Calculated properties

Task: estimate the DFT-PBEsol result for Zr2CAs (space group R3m).
Answer: lowest optical-branch frequency at the BZ center (negative for an imaginary mode) 151.2 cm⁻¹, ab-plane electron-phonon resistivity at 300 K 54.09 μΩ-cm, c-axis ρ_e-ph at 300 K 61.15 μΩ-cm, electron-phonon coupling strength λ 0.880 and electron MFP at 300 K 2.252 nm

Q: What does DFT-r2SCAN give for hexagonal-diamond Ge (space group P63/mmc, #194) (+3% shear, axes [0001] and [11-20]) (remark: doubtful: the gap is so narrow that the bands may be crossed or inverted)?
A: The calculated VBM–CBM gap is 0.05 eV.

Task: estimate the DFT-PBEsol result for CHfSW (space group P-6m2, #187) (remark: without LO-TO splitting).
Answer: highest phonon wavenumber at q = 0 (without LO–TO splitting) 674 cm⁻¹

Task: estimate the HSE12 result for AuZn (space group P213, #198).
Answer: mean atomic volume 16.1 Å3/atom
Measurements on AuZn (Pm-3m) find a volume of 15.48 Å³/atom (diffraction).

Task: estimate the MACE-MPA-0 (machine-learned potential) result for Li2STe3Tl2 (space group C2, #5).
Answer: shear modulus (VRH average) 8.87 GPa, aggregate Young's modulus Y (VRH) 23.75 GPa, Poisson's ratio (Hill) 0.338, speed of sound (longitudinal, polycrystalline) 2.566 km/s, isotropic aggregate V_S 1.270 km/s and Debye temperature from elastic constants 134.2 K

Q: What does DFT-PBEsol give for Pt3S (space group Cmcm, #63) (remark: without LO-TO splitting)?
A: The highest phonon wavenumber at q = 0 (without LO–TO splitting) is 384 cm⁻¹.

Task: estimate the DFT-r2SCAN result for Ba3O8Ta2 (space group R-3m, #166).
Answer: mean atomic volume 17.5 Å3/atom

Q: What does SOGGA11 give for Cd4SSe2Te (space group R3m, #160)?
A: The heat of formation is -0.51 eV/atom.